Computed values

Q: What does PBE give for CdZnO2 in P3m1 (-1.2% biaxial strain in the (0001) plane) (remark: without LO-TO splitting)?
A: The highest optical phonon frequency at Γ is 530 cm-1.

Q: What does PBE give for rhombohedral YTaC2 in R-3m (remark: without LO-TO splitting)?
A: The highest optical phonon frequency at Γ is 664 cm-1.

Q: What does PBEsol give for tetragonal NiRu2 in I4/mmm (remark: without LO-TO splitting)?
A: The highest optical phonon frequency at Γ is 257 cm-1.

Q: What does LDA give for tetragonal bismuth oxyselenide in I4/mmm (+4.5% uniaxial strain parallel to [001]) (remark: without LO-TO splitting)?
A: The highest optical phonon frequency at Γ is 440 cm-1.

Q: What does LDA give for 1T-SnSSe (-1.5% isotropic strain within the (0001) plane) (remark: without LO-TO splitting)?
A: The highest optical phonon frequency at Γ is 320 cm-1.

Task: estimate the r2SCAN result for tetragonal titanium(IV) oxide in P42/nmc (constrained to the HfO2 lattice) (remark: without LO-TO splitting).
Answer: highest optical phonon frequency at Γ 589 cm-1
As measured, unstrained TiO2 (rutile, P42/mnm) has a highest zone-centre phonon of 826 cm⁻¹ (B2g, highest Raman-active mode).

Q: What does PBEsol give for orthorhombic TiW in Cmmm (+1.5% uniaxial strain parallel to [010]) (remark: without LO-TO splitting)?
A: The highest optical phonon frequency at Γ is 239 cm-1.

Task: estimate the PET-OMAD-S+D3(BJ) (machine-learned potential) result for cubic gallium monophosphide in F-43m (constrained to the GaAs lattice) (remark: without LO-TO splitting).
Answer: highest optical phonon frequency at Γ 310 cm-1
Experimentally, unstrained GaP (zinc blende, F-43m) has a highest zone-centre phonon of 367 cm⁻¹ (Raman spectroscopy).

Task: estimate the optB88-vdW result for cubic Ba2AgSb in Fm-3m (+1.5% isotropic strain within the (001) plane) (remark: without LO-TO splitting).
Answer: highest optical phonon frequency at Γ 86 cm-1

Q: What does PET-OMat-S (machine-learned potential) give for cubic PtMg2 in Fm-3m (constrained to the PtIn2 lattice) (remark: without LO-TO splitting)?
A: The highest optical phonon frequency at Γ is 233 cm-1.

Task: estimate the PET-OMAD-S (machine-learned potential) result for HfZr3AlN3 in P-6m2 (remark: without LO-TO splitting).
Answer: highest optical phonon frequency at Γ 563 cm-1

Task: estimate the SevenNet-0 (machine-learned potential) result for Cd3ZnSe2Te2 in P3m1 (-4.5% uniaxial strain along [0001], other dimensions held) (remark: without LO-TO splitting).
Answer: highest optical phonon frequency at Γ 209 cm-1